Computed values

band alignment in G0W0 (on r2SCAN's bands) gives the (0001) surface of BiSb3Te6 (R-3m) an IP (G0W0) of 5.36 eV and a G0W0 electron affinity of the most stable surface of 4.74 eV.
r2SCAN+rVV10 gives La<sub>4</sub>Ga<sub>2</sub>AsN<sub>5</sub> (C2/c, monoclinic) a volumetric mass density of 6.49 g/cm3, a ΔE vs. competing phases of 156 meV/atom and an E<sub>coh</sub> of 5.38 eV per atom.
r2SCAN+U gives HgCr2O7 (P21) an E<sub>f</sub> of -1.35 eV per atom.
rev-vdW-DF2 predicts that the (001) surface of BiSc4Se3 (P4/nmm) has a specific surface energy of 0.38 J m-2.
r²SCAN gives Sn<sub>5</sub>O<sub>6</sub> (C2/c, monoclinic) a volumetric mass density of 5.80 g/cm3, a ΔE vs. competing phases of 46 meV/atom and an E<sub>coh</sub> of 4.51 eV per atom.
r²SCAN predicts that LiCu<sub>3</sub>Rh<sub>6</sub>O<sub>12</sub> (P-31m, trigonal) has a volumetric mass density of 6.58 g/cm3, a ΔE vs. competing phases of 57 meV/atom, an E<sub>coh</sub> of 4.54 eV per atom and an electronic DOS g(E<sub>F</sub>) of 0.43 per eV per atom.
r²SCAN gives Lu<sub>2</sub>Zr<sub>2</sub>O<sub>7</sub>(1 3 2) surface (C2/m, monoclinic) a specific surface energy of 1.21 J m-2.
r2SCAN+rVV10 predicts that Nb<sub>2</sub>TeSe<sub>3</sub>I<sub>4</sub> (Cm, monoclinic) has a bulk modulus K of 22 GPa.
r²SCAN gives LiBe<sub>2</sub>BO<sub>4</sub> (Pnma, orthorhombic) a magnetic moment per atom of 0.00 μB/atom.
r2SCAN+rVV10 predicts that the (210) surface of Al4BiSb3 (P-43m) has a specific surface energy of 0.90 J m-2.
r²SCAN gives MoO<sub>3</sub> (molybdic anhydride) (Fdd2, orthorhombic) a V/N of 15.1 Å³ per atom. As measured, MoO3 (Pnma) has a volume of 12.68 Å³/atom (diffraction).
evGW0 predicts that Ti2Fe4GeSi (P4/mmm) has a computed bandgap energy of 0.73 eV.
r²SCAN gives nitrogen at an interstitial site (N<sub>i</sub>) in Hf<sub>9</sub>Ti<sub>11</sub>Si<sub>12</sub> (P-62m, hexagonal) a binding energy E<sub>b</sub> of one inserted N atom of 4.09 eV and a partial atomic volume of a single added N atom of -1.5 Å³.
HSE06 predicts that CuV<sub>2</sub>O<sub>5</sub> (P-1, triclinic) has a computed bandgap energy of 0.98 eV.
r2SCAN+rVV10 predicts that MgCdTe<sub>2</sub> (P-4m2, tetragonal) has a volumetric mass density of 5.19 g/cm3, a ΔE vs. competing phases of 101 meV/atom and an E<sub>coh</sub> of 2.71 eV per atom.
r2SCAN+rVV10 predicts that the (0001) surface of MoTeSe (P-6m2) has a specific surface energy of 0.20 J m-2.
r²SCAN predicts that Li<sub>23</sub>Zr<sub>12</sub>N<sub>23</sub> (P1, triclinic) has a magnetic moment per atom of 0.00 μB/atom.
r²SCAN gives CsPd15S2 (P-3) a bulk modulus K of 74 GPa.
r²SCAN predicts that CsSi<sub>27</sub>Sb<sub>3</sub> (Cmmm, orthorhombic) has a volumetric mass density of 2.93 g/cm3, a ΔE vs. competing phases of 15 meV/atom and an E<sub>coh</sub> of 4.36 eV per atom.
HSE06 predicts that Ag<sub>2</sub>SnTe<sub>2</sub>S (Cmc2<sub>1</sub>, orthorhombic) has a computed direct gap E<sub>g</sub>^dir of 0.66 eV.
r²SCAN gives Li<sub>2</sub>ZnF<sub>4</sub> (Cmmm, orthorhombic) a volumetric mass density of 3.56 g/cm3, a ΔE vs. competing phases of 68 meV/atom and an E<sub>coh</sub> of 4.02 eV per atom.
the study of adsorption in HSE06+D4 (starting from r2SCAN+rVV10's structures) predicts that BeSnAsP(1 1 0) surface (I2<sub>1</sub>2<sub>1</sub>2<sub>1</sub>, orthorhombic) (slab: large) has a CO adsorption energy (HSE06+D4) of -1.13 eV.
r²SCAN predicts that Bi<sub>12</sub>AuTa<sub>3</sub>O<sub>28</sub>(0 1 0) surface (P1, triclinic) has a specific surface energy of 0.47 J m-2.
r2SCAN+rVV10 predicts that the (001) surface of Sc6Cu2O (P21/c) has a work function φ of 3.32 eV.
r²SCAN predicts that HfZr<sub>2</sub>N<sub>2</sub> (R-3m, rhombohedral) has a computed bandgap energy of 0.00 eV.
r²SCAN predicts that Co<sub>2</sub>ZrO<sub>6</sub> (Pbcn, orthorhombic) (remark: the magnetic order is undecided) has a maximum atomic magnetic moment μ<sub>max</sub> of 0.56 Bohr magnetons, a volume magnetization μ<sub>0M</sub> of 0.28 T and an energetic preference for ferromagnetism over the lowest-lying alternative ordering of 1 meV per magnetic atom.
r²SCAN predicts that Zr<sub>2</sub>Si<sub>2</sub>AsTe (P4/nmm, tetragonal) has a bulk modulus K of 102 GPa.
r²SCAN gives Ce7O12 (R-3) a G-modulus of 59 GPa and a Young's modulus of 157 GPa.
r²SCAN gives LiAgZn4Al2O8 (P21) a V/N of 11.6 Å³ per atom.
r²SCAN gives HfCo5 (F-43m) a computed bandgap energy of 0.00 eV.
r²SCAN gives KPb7Mo8O32 (P-4) a volumetric mass density of 6.46 g/cm3, a ΔE vs. competing phases of 17 meV/atom, an E<sub>coh</sub> of 5.23 eV per atom and an electronic DOS g(E<sub>F</sub>) of 0.19 per eV per atom.
r²SCAN gives the (112) surface of CaTb2S4 (I-42d) a specific surface energy of 0.75 J m-2.